{"compound": "CuAu-I Ga0.5Al0.5As", "system": "-3.6% uniaxial strain along [001]", "method": "PBEsol", "VRH shear modulus G [GPa]": 40.90, "VRH Young's modulus [GPa]": 103.7, "C11 [GPa]": 134.4, "C12 [GPa]": 32.63, "C13 [GPa]": 58.32}
{"compound": "CaPb3Se4", "space_group": "Pm-3m", "method": "PET-OMAD-S (machine-learned potential)", "VRH shear modulus G [GPa]": 23.74, "VRH Young's modulus [GPa]": 61.11, "highest Γ-point phonon frequency of the simulation cell [cm^-1]": 141.4, "ΔE_mix vs. Fm-3m CaSe and Fm-3m PbSe [meV/atom]": 6.998, "νH": 0.287, "polycrystalline longitudinal sound velocity [km/s]": 3.301}
{"compound": "B1 lithium chloride", "system": "at 7.5 GPa", "method": "PET-OMAD-S (machine-learned potential)", "VRH shear modulus G [GPa]": 32.40, "VRH Young's modulus [GPa]": 83.76, "C11 [GPa]": 126.2, "C12 [GPa]": 37.89, "C44 [GPa]": 26.28, "νH": 0.293, "expt.": "LiCl (Fm-3m) at ambient pressure: C11 = 49.4 GPa (single crystal, 300 K), C44 = 24.95 GPa (single crystal, 295 K), Poisson's ratio = 0.245 (298 K); LiCl (NaCl structure, Fm-3m) at ambient pressure: shear modulus = 19.23 GPa (polycrystal, 298 K, Voigt-Reuss-Hill average of single-crystal constants, from single-crystal elastic constants), Young's modulus = 47.97 GPa (polycrystal, 298 K, Voigt-Reuss-Hill average of single-crystal constants, from single-crystal elastic constants); LiCl (rock-salt, Fm-3m) at ambient pressure: C12 = 22.8 GPa (single crystal, 298 K)"}
{"compound": "defect chalcopyrite HgAl2Se4", "method": "PET-OMAD-S (machine-learned potential)", "VRH shear modulus G [GPa]": 19.54, "VRH Young's modulus [GPa]": 49.54, "C11 [GPa]": 51.57, "C12 [GPa]": 22.99, "C13 [GPa]": 29.74, "C33 [GPa]": 52.90}